HSE06+D3(BJ) run on ordered In0.75Ga0.25Se0.5S0.5 in R3m, P = 6 GPa finished: cell volume per atom = 22.7 Å^3/atom
mBEEF run on ZrCuIn intermetallic in P63mc finished: cell volume per atom = 18.8 Å^3/atom
HSE06 run on LaInAl3 intermetallic in I4mm finished: cell volume per atom = 22.6 Å^3/atom
PET-OMat-S (machine-learned potential) run on CuAl4 intermetallic in R-3m finished: cell volume per atom = 15.3 Å^3/atom
LDA run on Os2S5 in C2/m finished: cell volume per atom = 19.0 Å^3/atom
r2SCAN run on ordered Ga0.5Al1.5AsBi in P3m1 finished: cell volume per atom = 27.3 Å^3/atom
HSE06 run on Ca6S5Te in C2/m finished: cell volume per atom = 24.6 Å^3/atom
PBEsol run on TaSiGe in P4/nmm finished: cell volume per atom = 15.9 Å^3/atom
r2SCAN run on Au2CuAl intermetallic in P4/mmm finished: cell volume per atom = 15.2 Å^3/atom
PET-OMAD-S (machine-learned potential) run on CaHgBr2 (calcium mercury bromide) in R-3m finished: cell volume per atom = 39.6 Å^3/atom
PET-OMat-S (machine-learned potential) run on Cs4PI in C2/m finished: cell volume per atom = 59.0 Å^3/atom
r2SCAN run on LaZrN2 (lanthanum zirconium nitride) in R-3m finished: cell volume per atom = 14.6 Å^3/atom
HSE06 run on CsNO2 in Cm finished: cell volume per atom = 25.4 Å^3/atom
r2SCAN+D3(BJ) run on ordered CaI1.25Cl0.75 in Cm finished: cell volume per atom = 36.3 Å^3/atom
r2SCAN+rVV10 run on FrAlS2 in C2/c finished: cell volume per atom = 31.2 Å^3/atom
r2SCAN run on Cu3Ni intermetallic in R-3m finished: cell volume per atom = 11.2 Å^3/atom
r2SCAN+D4 run on GaAuBi2 intermetallic in R3m finished: cell volume per atom = 31.7 Å^3/atom
r2SCAN+SOC run on LiGeP2 in I-42d finished: cell volume per atom = 20.7 Å^3/atom
N12 run on zincblende HgSe in F-43m finished: cell volume per atom = 29.6 Å^3/atom; vs experimental value: volume 28.15 Å³/atom (diffraction)
optB86b-vdW run on CdSiAsP in I212121 finished: cell volume per atom = 22.8 Å^3/atom
PBEsol+D3(BJ) run on CsCaCl3 (cesium calcium chloride) in P4/mbm finished: cell volume per atom = 28.7 Å^3/atom
r2SCAN run on NiAlGa intermetallic in Amm2 finished: cell volume per atom = 14.9 Å^3/atom
mBEEF run on ordered In0.25Al0.75Sb in P-43m, P = 2 GPa finished: cell volume per atom = 29.6 Å^3/atom
PET-OMat-S (machine-learned potential) run on Sr2Pd3O5 (strontium palladium oxide) in Cmmm finished: cell volume per atom = 14.7 Å^3/atom
HISS run on BaSrAgBi intermetallic in F-43m, +4.5% (111) biaxial strain finished: cell volume per atom = 37.6 Å^3/atom
AM05 run on CsRbHBr in R3m finished: cell volume per atom = 38.4 Å^3/atom
MACE-MPA-0 (machine-learned potential) run on Mg3InSc4Ni2 in Amm2 finished: cell volume per atom = 20.2 Å^3/atom
r2SCAN run on LiTlC (lithium thallium carbide) in F-43m finished: cell volume per atom = 14.3 Å^3/atom
PBEsol run on ordered In0.25Ga0.25Al0.5As0.25P0.25Sb0.5 in P1 finished: cell volume per atom = 26.3 Å^3/atom
LDA run on Ag5Zn intermetallic in Pmmm finished: cell volume per atom = 15.6 Å^3/atom
r2SCAN run on CsK2InCl6 (cesium potassium indium chloride) in R3, -2% (0001) biaxial strain finished: cell volume per atom = 34.2 Å^3/atom
rev-vdW-DF2 run on Ta3W2Mo intermetallic in P4/mmm finished: cell volume per atom = 16.7 Å^3/atom